Simulation summary

[PBEsol+U] Ba2TiZrO6 (No. 123), -2% [100] uniaxial strain: calculated bandgap = 2.42 eV [observed: unstrained Ba2TiZrO6 (alloy, Pm-3m): band gap = 3.3 eV (diffuse reflectance)]